First-principles data

We ran DFT-HSE06 on LiNiPO4 [Pnma] and found that its theoretical E_g is 5.6 eV. As measured, LiNiPO4 (Pnma) has an optical gap of 5.1 eV (powder, main absorption edge in diffuse reflectance).
We ran DFT-r2SCAN on Mn5Co6Si [Immm, no. 71] and found that its heat of formation is -0.2 eV per atom.